formula & symmetry & experimental value & method & remark & magnetization M [μB/atom] \\
\hline
Li$_2$CdAl$_2$Te$_5$ & P3m1 & - & HSEsol & - & 0.00 \\
bismuth nickel manganese oxide & R3 & Bi2NiMnO6 (monoclinic rock-salt ordered double perovskite, C2): saturation moment per atom 0.41 μB (ceramic, 5 K, SQUID magnetometry) & r2SCAN+U & - & 0.50 \\
EuPtTlSn & Cmc2$_1$ & - & DFT-r2SCAN & - & 1.75 \\
Na$_3$WO$_4$Cl & P4/nmm & - & DFT-r2SCAN & - & 0.00 \\
MnCr$_2$V$_3$O$_6$(OH)$_6$ & P1 & - & r2SCAN+U+rVV10 & the magnetic order is undecided & 0.08 \\
CaCdB$_2$O$_5$ & P-1 & - & DFT-r2SCAN & - & 0.00 \\
Ti3AlN & Pm-3m & - & DFT-PBE & - & 0.00 \\
Zr$_2$CuH$_2$ & I4/mmm & - & r2SCAN+D3 & - & 0.00 \\
V3NiB3 & Cmcm & - & DFT-r2SCAN & - & 0.00 \\
Li2SrPb & Fm-3m & - & DFT-r2SCAN & - & 0.00 \\
Rb$_2$TlInH$_4$ & Pmmn & - & DFT-HSE06 & - & 0.00 \\
Cu3VTeS3 & R3m & - & DFT-r2SCAN & - & 0.00 \\
Eu3SbN & Pm-3m & - & DFT-r2SCAN & - & 4.20 \\
Ra$_2$LaBiO$_6$ & C2/m & - & DFT-r2SCAN & - & 0.00 \\
ScMn$_4$Ga$_8$ & I4/mmm & - & DFT-r2SCAN & the magnetic order is undecided & 0.78 \\
SnS2 & I-42d & - & DFT-r2SCAN & - & 0.00 \\
Li4IrO5 & C2/c & - & DFT-r2SCAN & - & 0.00 \\
CdSbS$_2$Br & C2/m & - & DFT-r2SCAN & - & 0.00 \\
LiMnS2 & Pnnm & - & DFT-r2SCAN & - & 0.00 \\
TiOS & Pmmn & - & DFT-PBE & - & 0.00 \\
CeCo4B & P6/mmm & saturation moment per atom 0.183 μB (CeCo4B type, 4.2 K) & DFT-PBE & - & 0.39 \\
PSI$_3$ & P2$_1$/m & - & r2SCAN+rVV10 & - & 0.00 \\
TlWF7 & R3 & - & DFT-r2SCAN & - & 0.00 \\
Li$_2$Mg$_3$Zn$_2$P$_4$ & P-42m & - & r2SCANh & - & 0.00 \\